First-principles data

At the r2SCAN+U+rVV10 level, CuGd2O4Tl (No. 11) shows a volume per atom of 17 Å^3/atom.
According to r2SCAN+rVV10, AgMo2S6Ta (No. 63) has a volume per atom of 19 Å^3/atom.
At the r²SCAN level, Mn2TiV2 (No. 139) shows a volume per atom of 13 Å^3/atom.
At the HSE06 level, Ca17PbO18 (P4/mmm) shows a volume per atom of 14 Å^3/atom.
According to vdW-DF-cx, BaIrSr (No. 11) has a volume per atom of 39 Å^3/atom.
At the r2SCAN+U level, FeGa2O4 (I41/amd) shows a volume per atom of 11 Å^3/atom.
According to r²SCAN, Cs2PbTe2 (P-1) has a volume per atom of 54 Å^3/atom.
According to r2SCAN+rVV10, Ba2La3Pt3 (P63/mcm) has a volume per atom of 29 Å^3/atom.
In experiments on GaNi (Pm-3m), the volume is 12.09 Å³/atom (diffraction). According to r²SCAN, CsCl-type GaNi has a volume per atom of 12 Å^3/atom.
According to r²SCAN, Al6C9Sb2TlZr6 (No. 164) has a volume per atom of 15 Å^3/atom.
According to r²SCAN, Al3Ti8N7 (R-3m) has a volume per atom of 11 Å^3/atom.
At the HSE06 level, BaFMgP (No. 129) shows a volume per atom of 22 Å^3/atom.